First-principles data

Calculations on the point defect In_As× (next to 1 Al and 3 In) in orthorhombic ordered In0.875Al0.125P0.5As0.5 (space group Cmm2) (cell size N_atoms = 32) with AK13 yield a calculated widest gap near the Fermi level of 0.308 eV and a calculated gap between filled and empty levels of 0.000 eV.
Calculations on monoclinic zirconium trisulphide (ZrS3) (space group P2_1/m) with OFR2 yield a calculated widest gap near the Fermi level of 1.253 eV and a calculated gap between filled and empty levels of 1.253 eV. As measured, it has an optical gap of 2.2 eV (ZrSe3 type, optical absorption).
With B3LYP, we obtain for the point defect Hf_In (site 2 of 5) in orthorhombic In5Al2PAs6 (space group Imm2) (substituted fraction x = 1/10) (remark: doubtful: a missing or small moment may come from starting with too little spin, or none) a calculated widest gap near the Fermi level of 0.896 eV, a net spin moment of the cell of 0.000 μB and a largest spin moment on one atom of 0.000 μB.
Calculations on rhombohedral In2GaP3 (space group R3) with PBEsol+D3(BJ) yield a calculated widest gap near the Fermi level of 0.638 eV and a calculated gap between filled and empty levels of 0.638 eV.
Calculations on the point defect P_Al in scandium orthoaluminate perovskite (space group Pnma) (substituted fraction x = 1/8) with GGA-PBEsol (remark: doubtful) yield a calculated widest gap near the Fermi level of 2.278 eV.
With r²SCAN50, we obtain for orthorhombic In3Al3P2As4 (space group C222) a calculated widest gap near the Fermi level of 4.171 eV and a calculated gap between filled and empty levels of 4.171 eV.
With HSE, we obtain for the point defect Vac_O× (6-fold site) in tetragonal barium metatantalate (BaTa2O6) (space group P4/mmm) (cell size N_atoms = 36) (remark: doubtful: the moment doesn't fit the electron count, so bands are partly filled on this k-mesh) a calculated widest gap near the Fermi level of 2.806 eV, a calculated gap between filled and empty levels of 0.000 eV, a net spin moment of the cell of 1 μB and a largest spin moment on one atom of 0.030 μB. When undoped BaTa2O6 (orthorhombic) is measured, the band gap is 4.1 eV.
With TM, we obtain for CsNaPH (space group P3m1) a calculated widest gap near the Fermi level of 1.010 eV and a calculated gap between filled and empty levels of 1.010 eV.
Calculations on the point defect P_Se (site 1 of 4) in trigonal GeSb4Se7 (space group P-3m1) (substituted fraction x = 1/21) with HLE17 yield a calculated widest gap near the Fermi level of 0.504 eV and a calculated gap between filled and empty levels of 0.000 eV.
With DFT-LDA, we obtain for monoclinic Ga4Al11GeSb16 (space group C2) a calculated widest gap near the Fermi level of 0.254 eV and a calculated gap between filled and empty levels of 0.000 eV.
With r²SCAN+D3(BJ)-ATM, we obtain for Cu substituting for Mg (site 2 of 2) in Mg3Zn5O8 (space group Fmm2) (1 in 6) a calculated widest gap near the Fermi level of 1.197 eV and a calculated gap between filled and empty levels of 1.197 eV.
Calculations on CdP2 (space group Pna21) with r²SCAN0 yield a calculated widest gap near the Fermi level of 2.900 eV and a calculated gap between filled and empty levels of 2.900 eV. Measurements on CdP2 (phase not stated) find a band gap of 2.02 eV.
Calculations on tetragonal ordered Sc0.4In0.2Al0.4N (space group I4mm) with GGA-PBEsol yield a calculated widest gap near the Fermi level of 0.573 eV and a calculated gap between filled and empty levels of 0.573 eV.
Calculations on a neutral O vacancy (site 3 of 4) in MgZrGe2O7 (space group C2) (33-atom cell) with r²SCAN0 yield a calculated widest gap near the Fermi level of 6.107 eV and a calculated gap between filled and empty levels of 6.107 eV.
With GW (G0W0 from r²SCAN), we obtain for F substituting for O (site 1 of 4) in K2PbO2 (space group P-1) (1 in 16) (remark: doubtful) a calculated widest gap near the Fermi level of 2.042 eV.
With HSE, we obtain for tetragonal ordered In0.5Ga0.5P0.5Sb0.5 (space group P-4m2) a calculated widest gap near the Fermi level of 0.416 eV and a calculated gap between filled and empty levels of 0.416 eV.
With HSE, we obtain for the point defect Ca_Ba× in orthorhombic ordered Ba0.5Ca0.5SnO3 (space group Pmn2_1) (cell size N_atoms = 40) a calculated widest gap near the Fermi level of 3.360 eV and a calculated gap between filled and empty levels of 3.360 eV.
With mTASK, we obtain for orthorhombic ordered In0.75Al0.25P0.5As0.5 (space group Amm2) a calculated widest gap near the Fermi level of 1.835 eV and a calculated gap between filled and empty levels of 1.835 eV.
Calculations on the point defect Vac_N× (site 1 of 5) in rhombohedral ordered Ga0.4Al0.6N (space group R3m) (cell size N_atoms = 40) with DD-RSH-CAM (remark: doubtful: the k-mesh, or the interpolation on it, may be too coarse) yield a calculated widest gap near the Fermi level of 2.072 eV, a net spin moment of the cell of 0.500 μB and a largest spin moment on one atom of 0.072 μB. In experiments on Ga0.4Al0.6N (alloy, P63mc), the band gap is 5.0 eV (film, 10 K, band-edge photoluminescence peak).
Calculations on Zr substituting for Y (next to 1 Cl) in Y2I2Cl (space group C2/m) (1 in 12) with HSE06+D3(BJ) yield a calculated widest gap near the Fermi level of 1.006 eV, a calculated gap between filled and empty levels of 1.006 eV, a net spin moment of the cell of 1 μB and a largest spin moment on one atom of 0.577 μB.
Calculations on the point defect Vac_S× (site 1 of 4) in monoclinic Zn3S2Se (space group Pm) (cell size N_atoms = 24) with EV93 yield a calculated widest gap near the Fermi level of 1.802 eV and a calculated gap between filled and empty levels of 1.802 eV.
With v2-sregTM, we obtain for monoclinic iridium dinitride (IrN2) (space group P2_1/c) a calculated widest gap near the Fermi level of 0.406 eV and a calculated gap between filled and empty levels of 0.406 eV.
Calculations on the point defect Vac_Br× in tetragonal Rb2PdI2Br4 (space group I4/mmm) (cell size N_atoms = 36) with B1WC yield a calculated widest gap near the Fermi level of 1.204 eV, a calculated gap between filled and empty levels of 1.204 eV, a net spin moment of the cell of 1 μB and a largest spin moment on one atom of 0.442 μB.
Calculations on hexagonal cadmium(II) selenide with r²SCAN+D3(BJ)-ATM yield a calculated widest gap near the Fermi level of 1.104 eV and a calculated gap between filled and empty levels of 1.104 eV. As measured, CdSe (P63mc) has a band gap of 1.73 eV (wurtzite).